Computed values

| Formula | Space group | System | Method | Remark | Result | expt. |
|---|---|---|---|---|---|---|
| (011)-oriented orthorhombic ZrOsAl surface | Amm2 | - | r2SCAN | - | γ<sub>surf</sub> 2.23 J/m^2 | - |
| La6Ga11TaO28 | C2 | - | DD-RSH-CAM with spin-orbit coupling | - | computed energy band gap 6.72 eV | - |
| zinc blende GaN | - | treated as non-magnetic | r²SCAN+rVV10 | - | mass per unit volume 6.12 g/cm³; cohesive energy of the solid 4.59 eV/atom | GaN (wurtzite, P63mc): cohesive energy 4.48 eV per atom; GaN (zincblende, F-43m): density 6.095 g/cm³ |
| Ba8Sr23MgO32 | Pmmm | - | PBE0 | - | net magnetic moment μ 0.00 μB per atom | - |
| rhombohedral Pt<sub>2</sub>CuSn<sub>4</sub> | R-3m | - | r²SCAN+rVV10 | - | incompressibility 111 GPa | - |
| orthorhombic Sc<sub>5</sub>As<sub>2</sub>Se<sub>2</sub> | Cmce | - | r2SCAN | - | net magnetic moment μ 0.00 μB per atom | - |
| monoclinic Bi<sub>5</sub>Pt<sub>2</sub>O<sub>12</sub> | C2/m | - | r2SCAN | - | mass per unit volume 9.78 g/cm³; cohesive energy of the solid 4.04 eV/atom; electronic density of states at the Fermi level N(E<sub>F</sub>) 0.29 per eV per atom | - |
| tetragonal Fe<sub>2</sub>Co<sub>2</sub>Al | I4/mmm | - | r2SCAN | - | formation energy -0.29 eV/atom | - |
| trigonal YGaTeO<sub>6</sub> | P-31c | - | HSE06 | - | computed energy band gap 5.37 eV | - |
| monoclinic ZrTiTe<sub>4</sub> | P2/m | - | r²SCAN+rVV10 | - | mass per unit volume 6.15 g/cm³; formation energy ΔE<sub>cp</sub> relative to the most competing phases 15 meV per atom; cohesive energy of the solid 4.39 eV/atom; electronic density of states at the Fermi level N(E<sub>F</sub>) 0.33 per eV per atom | - |
| tetragonal La<sub>2</sub>MoO<sub>6</sub> | I-42m | - | HSE06 | - | volume 16.5 A^3/atom | volume 14.85 Å³/atom (diffraction) |
| Nb2OsB2 | P4/mnc | - | r2SCAN | - | formation energy -0.67 eV/atom | - |
| triclinic SrCuO<sub>2</sub>(O<sub>2</sub>) | P-1 | - | r²SCAN+U+rVV10 | - | net magnetic moment μ 0.00 μB per atom | - |
| monoclinic Lu<sub>2</sub>HgO<sub>4</sub> | C2/m | - | r2SCAN | - | splitting between the lowest and next conduction bands at the conduction band minimum 2.27 eV; minimum splitting between the top two valence bands near the VBM 0.01 eV; minimum eigenvalue of the hole effective-mass tensor 2.70 m₀; m<sub>h</sub>* along the heaviest direction 6.43 m₀; energy separation between the VBM and the opposite-spin valence band edge 0.00 eV; energy separation between the highest and second-highest valence bands at the VBM k-point 0.11 eV | - |
| Zn<sub>2</sub>SiO<sub>4</sub>-IV | - | P interstitial (P<sub>i</sub>) | r2SCAN | - | excess volume of the cell with one added P atom over the pristine cell 23.3 Å^3; total magnetic moment of the cell with one extra P atom relative to the pristine cell 0.00 μ_B | - |
| tetragonal LaMgGa<sub>3</sub> | I-4m2 | - | r2SCAN | - | net magnetic moment μ 0.00 μB per atom | - |
| Cu2SnSeS2 | Cc | (001) surface | RPBE | relaxed again to a volume 9% larger than its try's | RPBE adsorption energy of H -0.22 eV | - |
| BaSn3O4 | P-62c | interstitial Al | the study of a defect (r²SCAN, against HSE06's band edges) | - | defect formation enthalpy at mid-gap E<sub>F</sub> under the growth conditions most favourable to the defect 4.20 eV; energy to form the interstitial from its elemental reservoir at a mid-gap Fermi level 0.10 eV | - |
| tetragonal Cd<sub>2</sub>SnGeAs<sub>4</sub> | I-4 | Fe interstitial (Fe<sub>i</sub>) | r²SCAN+rVV10, against HSE06's band edges | - | depth of the deepest CTL from the closest band edge 0.18 eV | - |
| orthorhombic HfSe<sub>5</sub> | Cmcm | - | r²SCAN+rVV10 | - | incompressibility 31 GPa | - |
| tetragonal ZnTiN<sub>2</sub> | I-42d | - | r2SCAN | - | modulus of elasticity in shear 63 GPa; E-modulus 169 GPa | - |
| orthorhombic Sr<sub>5</sub>Ge<sub>2</sub>N<sub>6</sub> | P2<sub>1</sub>2<sub>1</sub>2<sub>1</sub> | - | r2SCAN | - | volume 17.3 A^3/atom | - |
| monoclinic InGa<sub>2</sub>Te<sub>3</sub> | C2/m | gap: HSE06, wavelength: 589, thickness: 500 | an independent-particle absorption spectrum (r²SCAN, shifted to HSE06's gap) | - | computed energy of the absorption threshold above the fundamental gap 0.15 eV; refractive index n (λ = 589 nm) 3.49; Δn(589 nm) 0.145 | - |
| (12-1)-oriented triclinic Sc<sub>11</sub>Nb<sub>3</sub>O<sub>24</sub> surface | P1 | - | G0W0@r²SCAN, with the vacuum from r²SCAN | - | electron affinity χ of the lowest-energy surface from G_0W_0 2.88 eV; G0W0 ionization potential of the most stable surface 8.07 eV | - |